Simulation summary

crystal  space group  case  method  remark  volume [Å³ per atom]  measured
SrMg2F6  P-31m  -  DFT (r2SCAN)  -  14  -
ZnHg3S3Se  R3m  -  PET-OMAD-S (machine-learned potential)  -  24  -
Be2SnSiAs4  I-4  -  DFT (r2SCAN)  -  21  -
trigonal SrBaSeSO8  P3m1  (10-10) plane strained biaxially by +1%  PET-OMAD-S (machine-learned potential)  -  18  -
monoclinic Mg2CaSb2  C2/m  -  PET-OMAD-S (machine-learned potential)  -  28  Mg2CaSb2 (P-3m1): volume = 28.51 Å³/atom (diffraction)
trigonal AlGa2NP2  P3m1  -  PET-OMAD-S+D3(BJ) (machine-learned potential)  -  17  -
hexagonal W2P3  P-6m2  -  HSE12s  -  15  -
OsSi4P4  P1  -  vdW-DF2  -  18  -
LaIrP  I41md  -  hybrid DFT (HSE06)  -  20  -
InTe  R-3m  -  r²SCAN+rVV10  -  36  InTe (Fm-3m): volume = 29.22 Å³/atom (diffraction)
rhombohedral HgCd4Te5  R3m  -  PET-MAD-S 1.6 (machine-learned potential)  -  35  -
In2AlAs3  Cm  -  DFT (r2SCAN)  doubtful  22  -
hexagonal AlCu2La  P63/mmc  -  MS0  -  20  -
Tl2PdCl3Br  Amm2  +1.6% uniaxial strain along [001]  MACE-MPA-0 (machine-learned potential)  -  35  -
cubic BaAsO3  Fm-3m  -  SevenNet-l3i5 (machine-learned potential)  -  14  -
PdAuCuIn  Pmmm  -  PET-OMat-S (machine-learned potential)  -  16  -